| Formula | Space group | System | experiment | Functional | Remark | Result |
|---|---|---|---|---|---|---|
| orthorhombic HgGeSe | #31 | (100) facet, 7.8 Å film | - | DFT (PBEsol) | - | theoretical smallest valence-to-conduction band gap at the same k-point 0.772 eV |
| Mo2SeTe3 | C2/m | - | - | rev-vdW-DF2 | - | theoretical smallest valence-to-conduction band gap at the same k-point 0.934 eV |
| ZnSeF | C2 | - | - | r2SCAN+D3(BJ)-ATM | - | theoretical smallest valence-to-conduction band gap at the same k-point 2.219 eV |
| trigonal Sn2SrSe3 | #164 | - | - | HSE06 hybrid DFT | - | theoretical smallest valence-to-conduction band gap at the same k-point 0.757 eV; reciprocal of the direction-averaged inverse hole effective mass 0.208 m₀ |
| SrAu2SnS4 | I222 | (010) surface, 19.0 Å film | - | DFT (PBEsol) | - | theoretical smallest valence-to-conduction band gap at the same k-point 0.977 eV |
| trigonal ordered K0.5Na0.5GeAs | #156 | (11-20) facet, 7.6 Å film | - | TASK | - | theoretical smallest valence-to-conduction band gap at the same k-point 1.008 eV |
| orthorhombic ordered Ba0.5Ca0.5O | #62 | (010) facet, 3.7 Å film | - | HSE06 hybrid DFT | - | theoretical smallest valence-to-conduction band gap at the same k-point 2.294 eV |
| monoclinic AgBO2 | #15 | (001) facet, 3.8 Å film | - | HSE12 | - | theoretical smallest valence-to-conduction band gap at the same k-point 5.036 eV |
| monoclinic In2B2As3Sb | #8 | (010) facet, 5.6 Å film | - | HSE06 hybrid DFT | doubtful | theoretical smallest valence-to-conduction band gap at the same k-point 0.494 eV |
| SrTiF6 | R-3m | (11-20) surface, 14.3 Å film | - | SOGGA | - | theoretical smallest valence-to-conduction band gap at the same k-point 4.581 eV |
| monoclinic AlCdAgTe3 | #8 | (010) facet, 11.1 Å film | - | r2SCAN meta-GGA | - | theoretical smallest valence-to-conduction band gap at the same k-point 1.836 eV |
| tetragonal Al2AsBi | #122 | (110) facet, 10.6 Å film | - | TPSS | - | theoretical smallest valence-to-conduction band gap at the same k-point 0.992 eV |
| Mg2GeO4 | Fddd | (001) surface, 10.8 Å film | Mg2GeO4 (spinel, Fd-3m): optical gap 5.1 eV (film, spectroscopic ellipsometry) | HISS | - | theoretical smallest valence-to-conduction band gap at the same k-point 5.618 eV |
| monoclinic AlCuSeTe | #9 | (010) facet, 12.2 Å film | - | HSE06 hybrid DFT | - | theoretical smallest valence-to-conduction band gap at the same k-point 2.468 eV |
| monoclinic BiLuO4 | #13 | (001) facet, 10.8 Å film | - | HISS | - | theoretical smallest valence-to-conduction band gap at the same k-point 3.162 eV |
| tetragonal PH4Br | #129 | 2D slab, 1 layer | - | HSE06+D3 | - | theoretical smallest valence-to-conduction band gap at the same k-point 5.542 eV |
| trigonal Zn2BaSb2 | #164 | (11-20) facet, 9.1 Å film | - | r2SCAN meta-GGA | - | theoretical smallest valence-to-conduction band gap at the same k-point 1.079 eV |
| monoclinic ordered W0.5Mo0.5SSe | #12 | 2D slab, 3 layers | W0.5Mo0.5SSe (alloy, P63/mmc): optical gap 1.74 eV (nanostructure, UV-Vis absorbance) | HSEsol | - | theoretical smallest valence-to-conduction band gap at the same k-point 2.081 eV |
| monoclinic ordered PbSe0.5Te0.5 | #12 | (010) facet, 17.8 Å film | bulk PbSe0.5Te0.5 (alloy, Fm-3m): band gap 0.3 eV (300 K, optical gap) | r2SCAN+rVV10 | - | theoretical smallest valence-to-conduction band gap at the same k-point 1.036 eV |
| rhombohedral AuLiH2 | #166 | (11-20) facet, 11.0 Å film | - | HSE06 hybrid DFT | - | theoretical smallest valence-to-conduction band gap at the same k-point 1.883 eV |
| rhombohedral GeRhTe3 | #148 | 2D slab, 2 layers | - | r2SCAN+D3(BJ) | - | theoretical smallest valence-to-conduction band gap at the same k-point 0.930 eV |
| orthorhombic InCuTe2 | #31 | (100) facet, 6.6 Å film | bulk InCuTe2 (chalcopyrite, I-42d): band gap 0.95 eV (298 K) | HISS+SOC | - | theoretical smallest valence-to-conduction band gap at the same k-point 1.278 eV |
| monoclinic Ga2Se5 | #12 | - | - | HSE12s | - | theoretical smallest valence-to-conduction band gap at the same k-point 2.364 eV; reciprocal of the direction-averaged inverse hole effective mass 0.452 m₀ |
| monoclinic TiGeO4 | #14 | (001) facet, 7.4 Å film | - | r2SCAN meta-GGA | - | theoretical smallest valence-to-conduction band gap at the same k-point 2.311 eV |